Al1 B1 In2 P4 in Cm, no. 8 was studied in PBEsol, where its formation enthalpy equals -0.11 eV atom⁻¹.

HfFe6Ge6-type LuMn6Sn6 (biaxially strained by +2% in the (0001) plane) was studied in PBE, where its volume per atom equals 18.1 Å³/atom.

Within r2SCAN, Nb1 Si5 Sn1 W2 in Cm, no. 8 is found to have a mean bond length between the Sn site and its 10 nearest neighbours of 2.800 angstrom.

Within PBE, C1 N1 Ti1 W1 in P3, no. 143 (at a pressure of 10 GPa) is found to have a density of states N(E) averaged over approximately E_F ± 0.4 eV of 0.344 states/eV per atom.

A 2D sheet of Bi1 Cl3 (uniaxially strained in-plane by +1.6%, normal to a shortest lattice vector) was studied in PBE, where its electron effective mass equals 0.81 m_e.

Within r2SCAN, Hf2Si2SO7 in Cm (+3.6% shear strain between [100] and [010]) is found to have an avg. NN distance r_NN of 1.741 angstrom, a shortest Si–neighbor distance in the first coordination shell of 1.615 angstrom and a first-shell Si bond distance (max.) of 1.672 angstrom.

O2 Pb1 Sn1 in P4mm, no. 99 (+1.5% axial strain along [110] at fixed cross-section) was studied in rev-vdW-DF2, where its avg. NN distance r_NN equals 2.267 angstrom, its shortest Sn–neighbor distance in the first coordination shell equals 2.234 angstrom and its first-shell Sn bond distance (max.) equals 2.234 angstrom.

Within PBEsol, Ag1 Cl1 La1 N1 in R3m, no. 160 (biaxially strained by +2% in the (0001) plane) is found to have a volume per atom of 20.1 Å³/atom.

Cs2AgSbCl6 double perovskite in Fm-3m, no. 225 ([110], [001] shear strain component = +3.6%) was studied in BLYP, where its strain energy equals 1.059 meV atom⁻¹ and its shear stress equals 0.267 GPa.

Within PET-OMAD-S (machine-learned potential), Cd1 Hg1 S4 Zn2 in P3m1, no. 156 is found to have a volume per atom of 22.0 Å³/atom.

L12 Ni3Fe in Pm-3m, no. 221 was studied in PBEsol, where its lowest optical phonon frequency at Γ (imaginary shown as negative) equals 208.9 1/cm.

In experiments on unstrained GaN (P63mc), the volume is 11.52 Å³/atom (diffraction). Within Tersoff (force field), wurtzite GaN in P63mc (+1.2% biaxial strain in the (11-20) plane) is found to have a volume per atom of 11.5 Å³/atom.

Al1 N3 Sc2 in P-3m1, no. 164 (P-3m1 ordered phase, 17% dissimilar pairs) was studied in PBEsol, where its formation enthalpy equals -1.77 eV atom⁻¹.

Within PET-MAD-S 1.6 (machine-learned potential), C1 Ge1 Si2 in Pmm2, no. 25 ([100], [001] shear strain component = +6.75%) is found to have a strain energy of 23.14 meV atom⁻¹ and a shear stress of 7.015 GPa.

Ti1 W1 in P4/mmm, no. 123 was studied in PBE, where its a-axis length equals 2.679 angstrom, its c lattice constant equals 4.606 angstrom, its volumetric mass density equals 11.64 g/cm3, its avg. NN distance r_NN equals 2.679 angstrom and its minimum pair distance r_min around W sites equals 2.679 angstrom.

Au1 In1 Se1 Te1 in R3m, no. 160 was studied in SevenNet-0 (machine-learned potential), where its formation enthalpy equals -0.28 eV atom⁻¹.